At the PBE+D3(BJ) level, a sheet of 6H-PbI2 (P3m1) (3 layers) shows a computed min. direct gap of 2.338 eV. As measured, PbI2 (R-3m) has a band gap of 2.98 eV (film, 1 layer, scanning tunnelling spectroscopy). According to HSE06@PBE, monoclinic indium gallium sulfide InGaS3 (Cm, No. 8) has a computed min. direct gap of 1.995 eV. In the lab, InGaS3 (P61) shows a band gap of 2.73 eV (imaging spectroscopic ellipsometry).